Formula  Symmetry  Theory  Remark  Result  expt.
WB4  P6_3/mmc, #194  r²SCANh  -  isotropic shear modulus 236 GPa; polycrystalline elastic modulus E 566 GPa; isotropic Poisson's ratio 0.198; stiffness matrix element C11 595 GPa; stiffness matrix element C12 126 GPa; stiffness matrix element C13 101 GPa  -
calcite-type VBO3  R-3c  HSEsol  -  calculated band-gap energy 2.58 eV  -
Al2CuO4  Fd-3m, #227  B3LYP  -  Cu spin moment 0.75 Bohr magnetons  -
zircon-type VHoO4  -  RPBE  -  a-axis length 7.242 Å; cell parameter along the c axis 6.338 Å  a = 7.121, c = 6.293 Å
orthorhombic BaI2  -  r2SCAN  -  formation energy per atom -2.09 eV/atom  formation enthalpy = -144 kcal/mol (PbCl2 type, 298 K)
KOH  P2_1/c, #14  BLYP  -  formation energy per atom -1.36 eV/atom  KOH (P21/m): formation enthalpy = -425 kJ/mol, or -1.47 eV/atom (298 K)
ZrCuRbSe3  Cmcm, #63  AM05  -  calculated smallest direct gap 0.19 eV  band gap = 0.95 eV (diffuse reflectance)
CuBa2TeO6  C2/m, #12  revPBE  it relaxed far from the starting structure  maximum Gamma-point phonon wavenumber with the LO-TO correction 637 cm⁻¹  -